Li8Ce7Ge10 (Cmmm): theory against experiment

### Volume
| source | value | notes |
|---|---|---|
| r2SCAN | 20.73 Å³/atom | calculated |
| lab | 20.79 Å³/atom | 200 K, diffraction |